Calculated properties

Calculations on Al₃As₂Sb (#156) with GGA-PBE (remark: doubtful) yield a volume of 25.7 Å³ per atom. As measured, SnS (Fm-3m) has a volume of 24.39 Å³/atom (diffraction). Calculations on NaCl-type tin monosulfide with GGA-PBEsol yield a volume of 23.7 Å³ per atom.